DFT results

With r²SCAN+U, we obtain for SrV3O7 [Pmmn] a G of 23 GPa and an elastic modulus (E) of 61 GPa. Calculations on SrMo2O4(AsO4)2 [P21/c] with DFT-HSE06 yield a calculated band gap of 4.3 eV. With phonons at Γ and the response to a field (r²SCAN+rVV10), we obtain for InZn2LiTe4 [I-42m] an AMSET input static dielectric constant ε0 of 9.9 and an effective energy of the polar optical phonons of 23 meV. With strained cells' stresses (r²SCAN+rVV10), we obtain for Ga3CuP2Se2 [P-4m2] (temperature: 300, bands: hse06, carriers: electrons, doping: 19) a longitudinal modulus used as AMSET input of 139 GPa. Calculations on In5CsS8 [C2/m] with DFT-r2SCAN yield a calculated band gap of 1.9 eV. With r²SCAN+rVV10, we obtain for Y4As3 [R-3m] a ΔEf of -1.5 eV per atom. As measured, AgAlO2 (Pna21) has a volume of 12.73 Å³/atom (diffraction). With DFT-r2SCAN, we obtain for AgAlO2 (silver aluminate) [Pna21] an average volume per atom of 13 Å3/atom. Calculations on SnGaCa [P63/mmc] with DFT-r2SCAN yield a TDDFT absorption depth at 30.4 nm of 21.8 nm, a TDDFT absorption depth at 58.4 nm of 117.4 nm, a reflectivity at 30.4 nm (TDDFT) of 0.58 % and a reflectivity at 58.4 nm (TDDFT) of 0.20 %.